Simulation summary

1. AlB2-type hafnium diboride (space group P6/mmm), Sc atom occupying a Hf lattice site, 1/8 substitution: r²SCAN density of states within about 0.4 eV of the Fermi energy 0.092 states/eV per atom
2. monoclinic GeSn2N4 (space group P2_1/m): r²SCAN calculated E_gap 0.98 eV
3. trigonal Cs5RbCl6 (space group P-3m1), neutral H interstitial defect, 36-atom cell, μi = μi(pure element): MACE-MPA-0 (machine-learned potential) ΔEf 1.68 eV
4. monoclinic SnSi4C5 (space group Cm): GFN1-xTB (tight binding) volume per atom 11.7 Å³ per atom
5. triclinic Ga3Al3P5As (space group P1): GGA-PBE a-axis lattice constant 3.920 Å, unit-cell parameter b 6.791 Å, unit-cell parameter c 10.37 Å
6. rhombohedral SrCu4As2 (space group R-3m), neutral Cu vacancy (next to 4 As and 6 Cu), 28-atom cell, μi = μi(pure element): r²SCAN ΔEf -0.05 eV
7. triclinic In10Sb3PAs6 (space group P1): B3LYP (remark: doubtful: it includes the strain energy of another functional's geometry) alloy formation enthalpy from the C2 parent compounds In5P2As3 and In5Sb2As3 11.09 meV per atom
8. baddeleyite-type titania(001), t_film = 10.0 Å: GGA-PBE valence band maximum below the vacuum level 7.62 eV [expt.: TiO2 (P42/mnm): ionisation energy 7.57 eV (single crystal, (001) face, UPS work function plus XPS valence-band edge)]
9. trigonal TaW2SnSe3S5 (space group P3m1), neutral Se vacancy (next to 3 W), 48-atom cell, μi = μi(pure element): PBE+D3(BJ) ΔEf 3.31 eV
10. beta-InGaO3(001), t_film = 11.8 Å: rev-vdW-DF2 electron affinity 6.22 eV
11. tetragonal GeSi5(100) (space group I-4m2), slab thickness 7.7 Å, H-passivated: GGA-PBE calculated smallest valence-to-conduction band gap at the same k-point 1.263 eV
12. tetragonal PdGa5 (space group I4/mcm), Ni atom occupying a Pd lattice site, 1/4 substitution: GGA-PBEsol (remark: doubtful) density of states within about 0.4 eV of the Fermi energy 0.244 states/eV per atom
13. trigonal In3GaSe3S (space group P3m1), neutral In-on-Se antisite defect (site 3 of 3), supercell size: 32 atoms: r²SCAN+D3(BJ) calculated largest Eg near the Fermi energy 0.389 eV, calculated E_LUMO − E_HOMO 0.000 eV
14. TiWSi4 (space group F222), (110) surface, 4.0 Å film: optB88-vdW (remark: doubtful: it includes the strain energy of another functional's geometry) surface energy per unit area 2.18 J/m^2
15. fluorite cerium dioxide(111), t_film = 12.5 Å: GGA-PBE surface energy per unit area 0.69 J/m^2 [expt.: CeO2 (Fm-3m): mean surface energy 0.86 J/m² (surface enthalpy, hydrated surface, averaged over facets, calorimetry on nanoparticles)]
16. trigonal ZrSSe (space group P3m1), neutral S vacancy, 27-atom cell, μi = μi(pure element): rev-vdW-DF2 ΔEf 3.58 eV